First-principles data

trigonal Cs2Sr4Te5 [P-3m1, No. 164] by r2SCAN+rVV10 -> average volume per atom 40.9 Å³ per atom
PbNb2O6 [C2/c] by r²SCAN -> average volume per atom 13.2 Å³ per atom [experiment: PbNb2O6 (R3m): volume = 13.62 Å³/atom (diffraction)]
tetragonal ScO(NO3) [I4/m, No. 87] by r2SCAN+rVV10 -> average volume per atom 12.5 Å³ per atom
orthorhombic Rb2Ce2Ti3O10 [Cmce, No. 64] by HSE06 -> average volume per atom 13.6 Å³ per atom
cubic Mg2RhSb [F-43m, No. 216] by r²SCAN -> average volume per atom 17.8 Å³ per atom
monoclinic NiSiO3 [P21/c, No. 14] by r²SCAN -> average volume per atom 10.2 Å³ per atom
tetragonal Bi4Cu4O4S5 [P4/mmm, No. 123] by r2SCAN+rVV10 -> average volume per atom 16.9 Å³ per atom
monoclinic Mg3Ru(SO4)4 [C2/m, No. 12] by HSE06 -> average volume per atom 11.2 Å³ per atom